First-principles data

[r2SCAN] Y3Pd2 [P4/mbm]: lattice parameter a = 7.733 angstrom, lattice constant c = 4.031 angstrom
[r2SCAN] PtNi3GeSi3 [R3], substitutional Pd on the Pt site (Pd(Pt)), site fraction 1/4: lattice parameter a = 6.483 angstrom, lattice constant c = 8.174 angstrom, ⟨d⟩ from the doped site to its 13 NNs = 2.671 angstrom, lattice volume change on a per-atom basis = -0.178 %
[r2SCAN] LaGa6 [P4/nbm]: lattice parameter a = 6.085 angstrom, lattice constant c = 7.691 angstrom [expt.: a = 6.094, c = 7.692 Å (Ga6Pu type)]
[r²SCAN+rVV10] Ta2W2Se7Te [Pm]: lattice parameter a = 5.913 angstrom, cell length b = 3.412 angstrom, lattice constant c = 13.13 angstrom
[PBEsol] Fe7Co [Fmmm] (remark: doubtful): lattice parameter a = 4.801 angstrom, cell length b = 7.024 angstrom, lattice constant c = 9.602 angstrom
[r2SCAN] PdGaAl [I4mm]: lattice parameter a = 3.347 angstrom, lattice constant c = 8.024 angstrom, crystal density = 7.507 g cm⁻³, average distance from each atom to its closest neighbor = 2.634 angstrom, smallest interatomic separation = 2.613 angstrom
[r2SCAN] W3MoGeSi7 [Imm2]: lattice parameter a = 4.560 angstrom, cell length b = 9.121 angstrom, lattice constant c = 7.851 angstrom
[r2SCAN] SrHfSb2 [R-3m]: lattice parameter a = 4.288 angstrom, lattice constant c = 22.67 angstrom, crystal density = 7.033 g cm⁻³, average distance from each atom to its closest neighbor = 3.034 angstrom, average distance d_avg from Sr to the 6 nearest atoms = 3.300 angstrom
[r2SCAN] La4AsTe3 [I4/mmm], Cl substituting for Te (site 1 of 2), 16.7% Cl: lattice parameter a = 6.353 angstrom, lattice constant c = 12.84 angstrom, ⟨d⟩ from the doped site to its 6 NNs = 3.255 angstrom, lattice volume change on a per-atom basis = -2.362 %
[r2SCAN] Ca2Bi2O7 [Imma], Ti substituting for Bi (site 2 of 2), 1 in 8: lattice parameter a = 7.579 angstrom, cell length b = 10.59 angstrom, lattice constant c = 7.612 angstrom, ⟨d⟩ from the doped site to its 6 NNs = 1.941 angstrom, lattice volume change on a per-atom basis = -1.794 %
[r²SCAN+D3(BJ)] NbW3S7Se [Cm], substitutional As on the S site (As(S)) (site 4 of 7), site fraction 1/14: lattice parameter a = 25.44 angstrom, cell length b = 3.230 angstrom, lattice constant c = 5.598 angstrom, ⟨d⟩ from the doped site to its 3 NNs = 2.557 angstrom, lattice volume change on a per-atom basis = 0.758 %
[PBEsol] HfNbNi2Si4 [P4mm]: lattice parameter a = 3.590 angstrom, lattice constant c = 8.697 angstrom, crystal density = 7.422 g cm⁻³, average distance from each atom to its closest neighbor = 2.449 angstrom, average distance d_avg from Hf to the 12 nearest atoms = 2.808 angstrom
[r2SCAN] Y2CuAl3 [P3m1], Zn substituting for Cu, 1 in 4: lattice parameter a = 4.462 angstrom, lattice constant c = 7.191 angstrom, ⟨d⟩ from the doped site to its 10 NNs = 2.981 angstrom, lattice volume change on a per-atom basis = 0.193 %
[r2SCAN] W3Mo4 [C2/m]: lattice parameter a = 18.15 angstrom, cell length b = 4.464 angstrom, lattice constant c = 2.746 angstrom, crystal density = 14.03 g cm⁻³, average distance from each atom to its closest neighbor = 2.735 angstrom, β angle of the conventional unit cell = 95.80 °
[PBEsol] Y2HfP3 [P-3m1], substitutional Er on the Y site (Er(Y)), site fraction 1/8: lattice parameter a = 3.838 angstrom, lattice constant c = 9.490 angstrom, ⟨d⟩ from the doped site to its 6 NNs = 2.756 angstrom, lattice volume change on a per-atom basis = -0.169 %
[r2SCAN] LaLuAl2O6 [Imm2]: lattice parameter a = 5.291 angstrom, cell length b = 7.467 angstrom, lattice constant c = 5.296 angstrom
[r2SCAN] Ga2Al3P5 [Cm]: lattice parameter a = 6.694 angstrom, cell length b = 3.865 angstrom, lattice constant c = 15.92 angstrom
[r2SCAN] wurtzite GaP [P63mc], Se substituting for Ga, 4.17% Se: lattice parameter a = 3.857 angstrom, lattice constant c = 6.365 angstrom, ⟨d⟩ from the doped site to its 4 NNs = 2.586 angstrom, lattice volume change on a per-atom basis = 1.206 %
[r2SCAN] K2LiCrF6 [Fm-3m], substitutional Pt on the Cr site (Pt(Cr)), site fraction 1/4: lattice parameter a = 7.989 angstrom, ⟨d⟩ from the doped site to its 6 NNs = 2.059 angstrom, lattice volume change on a per-atom basis = 2.408 %
[r2SCAN] Zr4In2N [I41/amd]: lattice parameter a = 4.408 angstrom, lattice constant c = 28.18 angstrom, crystal density = 7.379 g cm⁻³, average distance from each atom to its closest neighbor = 2.504 angstrom, smallest interatomic separation = 2.205 angstrom
[PBEsol] YFeB [P4/nmm]: lattice parameter a = 3.513 angstrom, lattice constant c = 7.558 angstrom, crystal density = 5.538 g cm⁻³, average distance from each atom to its closest neighbor = 2.277 angstrom, smallest interatomic separation = 2.014 angstrom
[PBEsol] Y2ZnSiN4 [Pm]: lattice parameter a = 5.140 angstrom, cell length b = 3.384 angstrom, lattice constant c = 6.837 angstrom, crystal density = 4.574 g cm⁻³, average distance from each atom to its closest neighbor = 1.925 angstrom, average distance d_avg from Si to the 5 nearest atoms = 2.067 angstrom
[HSE06] Pb4Hf3TiO12 [Pm], substitutional Al on the Pb site (Al(Pb)) (site 2 of 3), doped with 12.5% aluminum: lattice parameter a = 4.123 angstrom, cell length b = 11.63 angstrom, lattice constant c = 5.786 angstrom, ⟨d⟩ from the doped site to its 3 NNs = 1.849 angstrom, lattice volume change on a per-atom basis = -0.921 %
[r2SCAN] MnAsS4, substitutional Sn on the As site (Sn(As)) in a sheet, site fraction 1/6: lattice parameter a = 3.424 angstrom, cell length b = 5.981 angstrom, thickness d from the bottommost to the topmost atom = 2.787 angstrom, ⟨d⟩ from the doped site to its 6 NNs = 2.536 angstrom, change in the in-plane area per atom = 1.270 %
[r2SCAN] Ba3Ge2Si2 [Immm]: lattice parameter a = 4.193 angstrom, cell length b = 5.091 angstrom, lattice constant c = 19.28 angstrom
[rVV10] orthorhombic GeS [Pnma]: lattice parameter a = 10.80 angstrom, cell length b = 3.721 angstrom, lattice constant c = 4.430 angstrom [expt.: a = 10.44, b = 3.65, c = 4.3 Å (diffraction, on the paper's own axes)]
[r2SCAN] HgZn5S4Te2 [R3], substitutional Sb on the S site (Sb(S)) (site 1 of 2), site fraction 1/8: lattice parameter a = 7.071 angstrom, lattice constant c = 20.10 angstrom, ⟨d⟩ from the doped site to its 4 NNs = 2.618 angstrom, lattice volume change on a per-atom basis = 3.064 %
[r2SCAN] V3Ga2N [P4132], substitutional B on the N site (B(N)), site fraction 1/4: lattice parameter a = 6.591 angstrom, ⟨d⟩ from the doped site to its 6 NNs = 2.133 angstrom, lattice volume change on a per-atom basis = 1.543 %
[r²SCAN+rVV10] Sn2As2Se5 [P-3m1], substitutional Al on the Sn site (Al(Sn)), site fraction 1/8: lattice parameter a = 3.977 angstrom, lattice constant c = 16.05 angstrom, ⟨d⟩ from the doped site to its 6 NNs = 2.633 angstrom, lattice volume change on a per-atom basis = -0.569 %
[r²SCAN+rVV10] galena (PbS), substitutional Cu on the Pb site (Cu(Pb)), doped with 6.25% copper: lattice parameter a = 5.909 angstrom, ⟨d⟩ from the doped site to its 6 NNs = 2.790 angstrom, lattice volume change on a per-atom basis = -1.650 %
[r2SCAN] La3CoAl3Sn2 [P31m]: lattice parameter a = 7.496 angstrom, lattice constant c = 4.504 angstrom
[PBEsol] AuCuIn, thin film exposing the (001) face, approximately 14 Å thick, indexed in the unit cell of the ordered structure: lattice parameter a = 3.925 angstrom, average distance from each atom to its closest neighbor = 2.682 angstrom, thickness d from the bottommost to the topmost atom = 11.15 angstrom